DFT results

[SOGGA11] YZrCu2Ga2 in P-6m2: formation energy = -0.53 eV/atom
[PBEsol+D3(BJ)] tetragonal SnSe₂ in P4̄m2: volume = 27.4 Å³/atom [measured: SnSe2 (P-3m1): volume 25.73 Å³/atom (diffraction)]